DFT results

CaMnSnO4 (space group Imma, #74), +3% [100] uniaxial strain by PBE -> maximum local spin moment 4.435 μB, strain energy per atom 4.703 meV/atom, axial stress under uniaxial loading (tensile positive) 3.615 GPa
barium titanium oxide (space group Amm2, #38), ε_biax = -0.75% in the (010) plane by PBEsol -> atomic volume 12.5 Å³ per atom [measured: unstrained BaTiO3 (Amm2): volume 12.85 Å³/atom (diffraction)]
TiWRh2 (space group P4/mmm) by PET-OMat-S (machine-learned potential) -> ΔEf -0.41 eV per atom
Mg2ZnPAs (space group P3m1) by PET-OMAD-S (machine-learned potential) -> bulk modulus B0 65 GPa
Sr2ZrTiO6 (space group P4/mmm, #123), under an applied pressure of 5 GPa by PBE (remark: doubtful) -> hole eff. mass (directional harmonic avg.) 1.296 m_e
YSc4GaN6 (space group P4mm, #99) by PET-OMat-S (machine-learned potential) -> frequency of the lowest Γ-point optical mode (negative values denote imaginary frequencies) -165.3 cm^-1
NaAlSi (space group P4/nmm), +2.25% biaxial strain in the (001) plane, other dimensions held by LDA -> D(E) averaged from about 0.2 eV below to about 0.2 eV above EF 0.139 states/eV per atom, strain energy per atom 7.260 meV/atom, mean in-plane normal stress in the tension-positive convention 2.540 GPa
GaAlAsSb (space group Pmm2, #25), ε_biax = -1% in the (001) plane by SevenNet-0+D3(BJ) (machine-learned potential) (remark: without LO-TO splitting) -> top zone-centre optical mode 316 cm^-1
lead dibromide (space group Cmce, #64) by optB86b-vdW -> atomic volume 35.6 Å³ per atom [measured: PbBr2 (Pnma): volume 30.32 Å³/atom (diffraction)]
RuNiCl6, isolated sheet by AM05 -> conduction band minimum below the vacuum level 5.66 eV
OsSbSe (space group P2_1/c, #14) by PBEsol -> atomic volume 19.7 Å³ per atom
Ge5SiC2 (space group R3m, #160), ε_biax = -1% in the (0001) plane by GFN1-xTB (tight binding) -> D(E) averaged from about 0.2 eV below to about 0.2 eV above EF 0.086 states/eV per atom, strain energy per atom 2.006 meV/atom, mean in-plane normal stress in the tension-positive convention -1.736 GPa
PbCdSeTe (space group R3m, #160), ε_biax = -1.5% in the (0001) plane by PBE -> cell parameter a 4.288 Å, cell length c 21.60 Å, ρ 7.624 g/cm3, average nearest-neighbor distance ⟨dNN⟩ 2.983 Å, min. Se–1NN distance 2.879 Å, maximum distance from Se to its first-shell neighbors 3.120 Å
MgZnSe2 (space group P3m1, #156) by PBEsol -> ΔEf -0.92 eV per atom
GeBrI, isolated sheet, in-plane strain: +1%, biaxial by PBEsol (remark: doubtful) -> conduction band minimum below the vacuum level 4.20 eV
CuBe4P3 (space group P-6m2, #187), under an applied pressure of 1 GPa by PBEsol -> atomic volume 12.5 Å³ per atom